First-principles data

r²SCAN+D3(BJ) predicts that a two-dimensional crystal of Bi2Te3 (R-3m, #166) (number of layers: 2) has an ionisation energy of 5.1 eV. In the lab, Bi2Te3 (R-3m) shows an ionisation energy of 5.3 eV (photoemission threshold).

HSE06 predicts that a sheet of 3R-MoS2 (R3m) (2 layers) (remark: doubtful) has an ionisation energy of 5.8 eV. When MoS2 (2H monolayer, P63/mmc) is measured, the ionisation energy is 6.02 eV (monolayer, UPS).

LAK predicts that the In3PAsSb (100) surface (Imm2, #44) (d_slab = 10.9 Å) has an ionisation energy of 4.9 eV.

HSE06@PBE predicts that the ordered Cs0.5Rb0.5O (100) surface (Imm2, #44) (d_slab = 4.2 Å) has an ionisation energy of 3.2 eV.

revPBE gives the ZnSiO3 (100) surface (C2/m, #12) (d_slab = 19.9 Å) an ionisation energy of 6.1 eV.

r²SCAN+rVV10 predicts that the ordered Zr0.5Ti0.5O2 (001) surface (P2_1, #4) (d_slab = 10.3 Å) has an ionisation energy of 4.5 eV.

revPBE+D3(BJ) gives the chalcopyrite MgSiAs2 (110) surface (I-42d, #122) (d_slab = 10.5 Å) an ionisation energy of 4.9 eV.

PBE+D3 predicts that the ordered Mg0.5Zn0.5O (11-20) surface (P3m1, #156) (d_slab = 4.9 Å) has an ionisation energy of 5.7 eV.